{"compound": "LiNbCoAl intermetallic", "space_group": "F-43m", "system": "-2.4% uniaxial strain parallel to [110]", "method": "SG4", "V/N [A^3/atom]": 12.6}
{"compound": "RhMnNi2Se8 (rhodium manganese nickel selenide)", "space_group": "C2/m", "system": "external pressure of 2 GPa", "method": "hybrid DFT (HSE06)", "remark": "not the ground state", "magnetic moment per atom [μB per atom]": 0.25}
{"compound": "Fe3B2 (iron boride)", "space_group": "P4/mbm", "system": "external pressure of 6 GPa", "method": "DFT (PBEsol)", "N(E) within ~0.2 eV of EF [states/eV per atom]": 0.824, "spin polarization around the Fermi energy [%]": -26.37, "highest spin magnetic moment among all atomic sites [μB]": 1.745, "E_MAE (easy axis > 0) [meV/atom]": -0.016, "magnetocrystalline anisotropy constant K (K > 0 for an easy axis) [MJ/m³]": -0.315, "orbital magnetic moment of the most magnetic element [μB]": 0.034}
{"compound": "CdAs2 (cadmium diarsenide)", "space_group": "I4122", "method": "HLE17", "effective mass of electrons [mₑ]": 0.11, "observed": "electron mass 0.2 m_e"}
{"compound": "GaCoF6 (gallium cobalt fluoride)", "space_group": "R-3", "system": "-0.75% uniaxial strain parallel to [0001]", "method": "PBEsol+DMFT", "largest local d moment surviving at long times in the paramagnet [μB]": 3.819, "largest instantaneous d-electron local moment [μB]": 3.840}
{"compound": "Ni7Ge2Si2", "space_group": "P3m1", "system": "external pressure of 3 GPa", "method": "rSCAN", "calculated band gap [eV]": 0.00}
{"compound": "P4SO6", "space_group": "P21/c", "system": "external pressure of 1 GPa", "method": "r2SCAN+rVV10", "harmonic average of the effective mass of holes over crystal directions [mₑ]": 0.837}
{"compound": "Ta5Mn3 intermetallic", "space_group": "P4/mmm", "method": "MACE-MPA-0 (machine-learned potential)", "ΔHf [eV per atom]": -0.22}
{"compound": "PdSn4 intermetallic", "space_group": "Ccce", "system": "+2% isotropic strain within the (001) plane", "method": "DFT (r2SCAN)", "V/N [A^3/atom]": 24.5, "observed": "unstrained PdSn4 (Ccce): volume 23.55 Å³/atom (diffraction)"}
{"compound": "Ba2FePbS6 (barium iron lead sulfide)", "space_group": "P4/mmm", "method": "mBEEF", "remark": "doubtful: it includes the strain energy of another functional's geometry", "ΔHf [eV per atom]": -0.89}
{"compound": "Mg3V2O8 (magnesium orthovanadate)", "space_group": "Cmce", "method": "DD-PBE0", "calculated band gap [eV]": 5.80, "observed": "optical gap 3.85 eV (fundamental absorption boundary, optical absorption)"}
{"compound": "TiFePd2 intermetallic", "space_group": "I4/mmm", "method": "SevenNet-l3i5 (machine-learned potential)", "bulk modulus [GPa]": 206}
{"compound": "Sr2ZrTaO6 (strontium zirconium tantalum oxide)", "space_group": "I4/m", "method": "SevenNet-0 (machine-learned potential)", "V/N [A^3/atom]": 13.9}
{"compound": "W2S2TeSe", "space_group": "Imm2", "method": "hybrid DFT (HSE06)", "calculated band gap [eV]": 0.00}
{"compound": "L12 Pt3Ge", "space_group": "Pm-3m", "method": "RPA@PBEsol", "remark": "doubtful: it includes the strain energy of another functional's geometry", "ΔHf [eV per atom]": -0.24}
{"compound": "CaB2Te4", "space_group": "I4/m", "method": "rVV10", "harmonic average of the effective mass of holes over crystal directions [mₑ]": 0.558}
{"compound": "ScAgNiGa intermetallic", "space_group": "P-6m2", "method": "HSEsol", "calculated band gap [eV]": 0.00}
{"compound": "Cs2GeClBr3", "space_group": "Immm", "method": "SCAN+rVV10", "V/N [A^3/atom]": 36.4}
{"compound": "CsMg2I5 (cesium magnesium iodide)", "space_group": "C2", "method": "hybrid DFT (HSE06)", "calculated band gap [eV]": 4.60}
{"compound": "RbKCu4Cl4I2", "space_group": "Pm", "method": "DSH", "calculated band gap [eV]": 5.20}
{"compound": "C12H14Cl2N2O8", "space_group": "P-1", "system": "at 1.5 GPa", "method": "HSE06+D3", "V/N [A^3/atom]": 9.3, "observed": "C12H14Cl2N2O8 (P-1) at ambient pressure: volume 10.17 Å³/atom (120 K, diffraction)"}
{"compound": "CoAgPtNiAl4", "space_group": "Pmmm", "method": "rMS-RPBEl", "remark": "doubtful: it includes the strain energy of another functional's geometry", "ΔHf [eV per atom]": -0.60}
{"compound": "Ba3In2O6 (barium indium oxide)", "space_group": "I4/mmm", "system": "-1.6% isotropic strain within the (001) plane", "method": "DFT (r2SCAN)", "calculated band gap [eV]": 1.41, "observed": "unstrained Ba3In2O6 (tetragonal, I4/mmm): band gap 2.8 eV (powder)"}
{"compound": "CuN3 (cuprous azide)", "space_group": "I41/amd", "method": "DSH", "calculated band gap [eV]": 2.62, "observed": "CuN3 (I41/a): band gap 4.17 eV"}
{"compound": "AgAl7", "space_group": "Fm-3m", "method": "N12", "N(E) within ~0.2 eV of EF [states/eV per atom]": 0.280}
{"compound": "TiRuCo2Si5 (titanium ruthenium cobalt silicide)", "space_group": "P3m1", "method": "PET-OMat-S (machine-learned potential)", "ΔHf [eV per atom]": -0.43}
{"compound": "SiCl4 (silicon(IV) chloride)", "space_group": "I-43m", "system": "external pressure of 1.5 GPa", "method": "r2SCAN0", "calculated smallest direct gap [eV]": 8.553}
{"compound": "MnPt2Ni8 intermetallic", "space_group": "C2/m", "method": "DFT (r2SCAN)", "calculated band gap [eV]": 0.00}
{"compound": "MgV2O4 (magnesium vanadium oxide)", "space_group": "Cmcm", "system": "AFM stacking of FM (010) layers", "method": "hybrid DFT (HSE06)", "remark": "doubtful", "calculated smallest direct gap [eV]": 2.199}
{"compound": "LiAg3Cd2Ge2S4Se4", "space_group": "C2", "method": "PBEsol+D3(BJ)", "remark": "doubtful: it includes the strain energy of another functional's geometry", "ΔHf [eV per atom]": -0.37}
{"compound": "Zr3Ir2PdAl3 intermetallic", "space_group": "P-62m", "method": "PET-OMat-S (machine-learned potential)", "frequency of the lowest Γ-point optical mode (negative values denote imaginary frequencies) [cm-1]": 106.8}
{"compound": "Cu3Pb intermetallic", "space_group": "R-3m", "method": "EAM (force field)", "frequency of the lowest Γ-point optical mode (negative values denote imaginary frequencies) [cm-1]": 34.28}